Computed values

Formula & Space group & Functional & Isotropic shear modulus [GPa] & Isotropic Young's modulus [GPa] & Isotropic Poisson's ratio & Elastic constant C11 [GPa] & Elastic constant C12 [GPa] & Elastic constant C13 [GPa] & experiment \\
\hline
WB4 & P63/mmc & PBE+D3 & 225 & 542 & 0.207 & 580 & 130 & 105 & - \\
HoPO4 & I41/amd & DFT-PBE & 63.4 & 165 & 0.301 & 251 & 27.9 & 94.5 & Young's modulus = 170 GPa (polycrystal, 98% dense), Poisson's ratio = 0.299 (polycrystal, 98% dense) \\
pyrope (Al2Mg3Si3O12) & - & RPBE & 76.2 & 194 & 0.276 & 248 & 92.9 & 92.9 & shear modulus = 92 GPa (pyrope garnet), Poisson's ratio = 0.28 (pyrope garnet), C11 = 295 GPa (pyrope, garnet, single crystal, 298 K), C12 = 117 GPa (pyrope, garnet, single crystal, 298 K) \\
Zn2Ca & Imma & r2SCAN0 & 27.6 & 69.3 & 0.255 & 118 & 10.3 & 31.2 & - \\
zinc-blende GaSb & F-43m & PBE0 & 36.5 & 89.7 & 0.228 & 88.8 & 37.9 & 37.9 & shear modulus = 35.4 GPa (zincblende, isotropic polycrystal average), Young's modulus = 85 GPa (polycrystal, 298 K), Poisson's ratio = 0.3 (sphalerite), C11 = 88.3 GPa, C12 = 40.23 GPa (single crystal, 300 K) \\
rock-salt CsH & - & BEEF-vdW & 6.57 & 15.7 & 0.195 & 19.9 & 2.9 & 2.9 & - \\
MnP-type NiSi & - & rev-vdW-DF2 & 82.3 & 212 & 0.291 & 270 & 163 & 96.3 & NiSi (Pnma): Young's modulus = 132 GPa (average in polycrystalline thin film) \\
chalcopyrite InCuSe2 & I-42d & AM05 & 23.4 & 62.2 & 0.326 & 78.2 & 50.1 & 50.4 & shear modulus = 21.81 GPa (polycrystal, 295 K, from pulse-echo speeds of sound), Young's modulus = 68.8 GPa (chalcopyrite, ultrasound), Poisson's ratio = 0.35 (polycrystal, 295 K, from pulse-echo speeds of sound) \\
Hf2SnC MAX phase & P63/mmc & DFT (LDA) & 96.6 & 241 & 0.246 & 271 & 71.6 & 117 & Young's modulus = 237 GPa (211 MAX phase) \\
Cr3Si & Pm-3n & vdW-DF-cx & 163 & 405 & 0.243 & 512 & 139 & 139 & shear modulus = 137 GPa, Young's modulus = 350 GPa, Poisson's ratio = 0.286, C11 = 416 GPa, C12 = 98.7 GPa \\
monoclinic CaSi2O5 & - & r2SCAN+D3 & 70.4 & 187 & 0.331 & 284 & 93.0 & 97.6 & - \\
rock-salt BaS & Fm-3m & revPBE & 23.1 & 57.6 & 0.248 & 79.6 & 17.4 & 17.4 & - \\
chalcopyrite SnZnAs2 & - & r2SCAN+D4 & 36.0 & 91.0 & 0.264 & 95.2 & 48.6 & 48.2 & Young's modulus = 97.7 GPa \\
CoP3 & Im-3 & vdW-DF2 & 101 & 231 & 0.148 & 252 & 38.1 & 38.1 & - \\
euclase (BeAlSiO5H) & - & RPBE & 87.4 & 216 & 0.236 & 250 & 71.8 & 89.2 & - \\
wolframite-type WZnO4 & - & PBE0 & 49.0 & 133 & 0.352 & 237 & 96.9 & 122 & - \\